Calculated properties

Crystal, Symmetry, System, Method, Result, measured
NaAlSi, P4/nmm, -, DFT (LDA), density of states within about 0.2 eV of the Fermi level 0.150 states/eV per atom, -
Cu3Au-type Pt3Sn, -, at 2 GPa, revPBE, density of states within about 0.2 eV of the Fermi level 0.288 states/eV per atom; mean Fermi velocity 3.155 10⁵ m/s, -
NaTl-type LiAl, -, -, DFT-PBEsol, density of states within about 0.2 eV of the Fermi level 0.178 states/eV per atom; mean Fermi velocity 5.497 10⁵ m/s; shear modulus (Hill average) 35.30 GPa; Young's modulus (Hill average) 85.70 GPa; elastic constant C11 72.56 GPa; elastic constant C12 38.58 GPa, -
SrAg2Si2, #139, -, DFT-r2SCAN, density of states within about 0.2 eV of the Fermi level 0.280 states/eV per atom, -
ZrB2, P6/mmm, on the lattice of TaB2, RPBE, density of states within about 0.2 eV of the Fermi level 0.099 states/eV per atom, -
WSiC2, P3m1, -, DFT-PBEsol, density of states within about 0.2 eV of the Fermi level 0.267 states/eV per atom; mean Fermi velocity 4.639 10⁵ m/s; shear modulus (Hill average) 111.2 GPa; Young's modulus (Hill average) 288.1 GPa; elastic constant C11 413.3 GPa; elastic constant C12 137.1 GPa, -
WMoCAl, #156, lattice parameters set to WMoCSi values, DFT-r2SCAN, "density of states within about 0.2 eV of the Fermi level 0.466 states/eV per atom; mean Fermi velocity 3.899 10⁵ m/s; Drude plasma energy (mean over directions) 4.215 eV; Drude plasma energy (in the basal plane) 4.704 eV; Drude plasma energy (along c) 3.008 eV; resistivity times mean free path, ρλ (mean over directions) 12.07 10⁻¹⁶ Ω m²", -
L12 AuCu3, #221, -, DFT (LDA), density of states within about 0.2 eV of the Fermi level 0.271 states/eV per atom, -
MgAu, #129, -, SCAN, density of states within about 0.2 eV of the Fermi level 0.333 states/eV per atom; mean Fermi velocity 9.667 10⁵ m/s, -
SrSi, #63, lattice parameters set to CaSi values, DFT (LDA), density of states within about 0.2 eV of the Fermi level 0.356 states/eV per atom, -
ε-TiH2, -, at 5 GPa, DFT-r2SCAN, "density of states within about 0.2 eV of the Fermi level 0.301 states/eV per atom; mean Fermi velocity 2.998 10⁵ m/s; Drude plasma energy (mean over directions) 3.350 eV; Drude plasma energy (in the basal plane) 3.284 eV; Drude plasma energy (along c) 3.477 eV; resistivity times mean free path, ρλ (mean over directions) 15.85 10⁻¹⁶ Ω m²", -
face-centered cubic Li, -, -, DFT-PBE, density of states within about 0.2 eV of the Fermi level 0.499 states/eV per atom; mean Fermi velocity 7.940 10⁵ m/s; shear modulus (Hill average) 5.63 GPa; Young's modulus (Hill average) 14.87 GPa; elastic constant C11 16.30 GPa; elastic constant C12 12.61 GPa, "Li (Im-3m): Young's modulus = 12 GPa; Li (bcc, Im-3m): shear modulus = 4.3 GPa"
TaGeC2, #160, -, DFT-PBEsol, density of states within about 0.2 eV of the Fermi level 0.336 states/eV per atom; mean Fermi velocity 4.465 10⁵ m/s; shear modulus (Hill average) 84.96 GPa; Young's modulus (Hill average) 220.5 GPa; elastic constant C11 353.5 GPa; elastic constant C12 108.1 GPa, -
delta-TiN, -, "ε_[110] = -1.2%, uniaxial", DFT-r2SCAN, "density of states within about 0.2 eV of the Fermi level 0.406 states/eV per atom; mean Fermi velocity 7.279 10⁵ m/s; Drude plasma energy (mean over directions) 7.900 eV; resistivity times mean free path, ρλ (mean over directions) 5.980 10⁻¹⁶ Ω m²; energy relative to the unstrained cell 1.990 meV/atom; uniaxial stress, positive in tension -5.812 GPa", unstrained TiN (Fm-3m): plasma energy = 7 eV
fcc Ir, #225, +1.5% equibiaxial strain in (001), DFT-r2SCAN, "density of states within about 0.2 eV of the Fermi level 0.898 states/eV per atom; mean Fermi velocity 8.051 10⁵ m/s; Drude plasma energy (mean over directions) 10.58 eV; Drude plasma energy (in the basal plane) 10.64 eV; Drude plasma energy (along c) 10.45 eV; resistivity times mean free path, ρλ (mean over directions) 3.789 10⁻¹⁶ Ω m²", "Ir (Fm-3m): product of resistivity and mean free path = 3.8 10⁻¹⁶ Ω m² (film, 295 K, by Fuchs' model, Fuchs-Sondheimer fit of resistivity against thickness)"
LaIrSi3, I4mm, -, revPBE, density of states within about 0.2 eV of the Fermi level 0.320 states/eV per atom, -